Crystal  Space group  System  lab value  Functional  Result
Cs<sub>2</sub>PdF<sub>6</sub>  No. 225  -  -  HSE06 hybrid DFT  calculated VBM–CBM gap 4.51 eV
LaPtSi<sub>2</sub>  No. 63  -  -  r2SCAN meta-GGA  enthalpy of formation -1.10 eV/atom
CaMnCuP<sub>2</sub>  No. 156  -  -  r²SCAN+rVV10  calculated density 4.09 g/cm³; decomposition energy (negative if stable) 37 meV/atom; atomization energy per atom 4.18 eV/atom; total DOS at the Fermi energy 0.44 per eV per atom
ScFe<sub>4</sub>Al<sub>8</sub>  No. 139  -  -  r2SCAN meta-GGA  average volume per atom 14.2 A^3/atom
HgCd<sub>2</sub>F<sub>6</sub>  No. 71  -  -  HSE06 hybrid DFT  calculated VBM–CBM gap 4.06 eV
CsOs<sub>4</sub>P<sub>3</sub>(001) surface  No. 123  another termination  -  DFT (PBE)  surface formation energy 0.48 J/m²
ScInO3  R3c  -  -  r2SCAN meta-GGA  hydrogenic donor ionization energy E<sub>D</sub> 29.12 meV; orbit radius of a donor electron in the hydrogenic model 15.8 Å; static dielectric constant for point-charge screening 15.5
YZnAsO(102) surface  No. 129  -  -  band alignment in G0W0 (on r²SCAN's bands)  G₀W₀ ionisation potential (IP) 4.88 eV; EA (G0W0, most stable surface) 2.78 eV
Li<sub>3</sub>Ba<sub>4</sub>SiP<sub>2</sub>(0001) surface  No. 160  -  -  r2SCAN meta-GGA  adsorption energy of the undissociated N<sub>2</sub> molecule with the r²SCAN meta-GGA -0.40 eV
CaRu<sub>2</sub>Be<sub>3</sub>(10-10) surface  No. 191  another termination  -  r2SCAN meta-GGA  surface formation energy 1.74 J/m²
Hf2CH  P3m1  face: (0 0 1)  -  BEEF-vdW, with faces that a learned potential relaxed and DFT didn't  energy of formation of a 5 nm nanocrystal based on surface slabs optimised with an ML potential instead of DFT -0.454 eV/atom
PbCu<sub>2</sub>O<sub>2</sub>  No. 15  -  band gap = 1.7 eV (powder, optical measurement)  HSE06 hybrid DFT  calculated direct band gap 1.72 eV